At the HSE06 level, Nb2Pd(100) in Fmmm (7.2 Å thin film) shows a calculated band gap Eg of 0.00 eV.
According to HSE06, W2MoVO8 in Cmm2 has a calculated band gap Eg of 0.00 eV.
At the r2SCAN+rVV10 level, V2MoCr(110) in Fm-3m (6.3 Å thin film) shows a calculated band gap Eg of 0.00 eV.
At the HSE12 level, Pd5Ag4Zn(110) in P4/mmm (4.0 Å thin film) shows a calculated band gap Eg of 0.00 eV.
At the HSE06 level, SrMg2Zn2(100) in I4/mmm (11.0 Å thin film) shows a calculated band gap Eg of 0.00 eV.
According to HSE06, the (010) surface of Ag2CuAl2 in Imm2 (3.8 Å film) has a calculated band gap Eg of 0.00 eV.
According to HSE06, ordered LiBa0.5Sr0.5Sb(11-20) in P-3m1 (9.7 Å thin film) has a calculated band gap Eg of 1.53 eV.
According to HSE06+D3(BJ), TaMo2Se6 in Cm has a calculated band gap Eg of 0.00 eV.
At the HSEsol level, ordered In0.25Al0.75P0.75Sb0.25 in R3m shows a calculated band gap Eg of 1.04 eV.
Experimentally, bulk IrIn3 (P42/mnm) has a band gap of 0 eV (metallic, no gap). According to HSEsol, the (100) surface of IrIn3 in Pnma (3.7 Å film) has a calculated band gap Eg of 0.00 eV.
According to optB86b-vdW, SrRuSn3 in I4mm has a calculated band gap Eg of 0.00 eV.
According to LDA, ScZr2Zn6(10-10) in P6/mmm (19.2 Å thin film) has a calculated band gap Eg of 0.00 eV.
According to DSH, SrS2O in Aea2 has a calculated band gap Eg of 3.31 eV.
According to r2SCAN, CoNi2 in C2/c has a calculated band gap Eg of 0.00 eV.
At the r2SCAN level, Fe4NiGa2 in C2/m shows a calculated band gap Eg of 0.00 eV.
According to WC, ordered Na0.5Li0.5BeSb in P4mm has a calculated band gap Eg of 0.83 eV.
At the HSE06 level, ordered GaP0.2As0.6Sb0.2(010) in Imm2 (8.1 Å thin film) shows a calculated band gap Eg of 1.34 eV.
According to HSE06, the (110) surface of Zr2O in Pnnm (11.4 Å film) has a calculated band gap Eg of 0.00 eV.
According to r2SCAN+D3(BJ), Pd3NiS8 in R-3m (remark: doubtful: the gap is so narrow that the bands may be crossed or inverted) has a calculated band gap Eg of 0.13 eV.
At the HSE12s level, Pt8In(100) in I4/mmm (12.6 Å thin film) shows a calculated band gap Eg of 0.00 eV.
According to GW (G0W0@r2SCAN), Pb5SSe2Te2 in Immm has a calculated band gap Eg of 0.63 eV.
At the HISS level, Au4In2SnSb(100) in I4/mmm (8.4 Å thin film) shows a calculated band gap Eg of 0.00 eV.
At the rev-vdW-DF2 level, Ti3Nb2Al2 in R-3m shows a calculated band gap Eg of 0.00 eV.
According to HSE06, the (110) surface of AgCu4Zn5 in P4/mmm (6.0 Å film) has a calculated band gap Eg of 0.00 eV.
According to HSE12+SOC, Ca2CdSb2(100) in Cmc21 (9.2 Å thin film) has a calculated band gap Eg of 1.15 eV.
According to HSE06, ordered RbNa0.5Li0.5CuAs in Pm has a calculated band gap Eg of 1.43 eV.
According to HSE06, Nb3V3Fe2 in Fmmm has a calculated band gap Eg of 0.00 eV.
According to HSE12s, IrRh2Pt(11-20) in R-3m (5.4 Å thin film) has a calculated band gap Eg of 0.00 eV.
At the HSE06 level, ordered Ga0.8In0.2As0.2P0.8 in C2 shows a calculated band gap Eg of 1.96 eV.
At the GW (G0W0@r2SCAN) level, the (100) surface of CaHfS3 in Pnma (7.0 Å film) shows a calculated band gap Eg of 3.90 eV.
At the HSE12 level, Eu2CN2Cl2 in C2/m shows a calculated band gap Eg of 3.66 eV.
According to HISS, Pb2Sn2S3Te in P-1 has a calculated band gap Eg of 0.46 eV.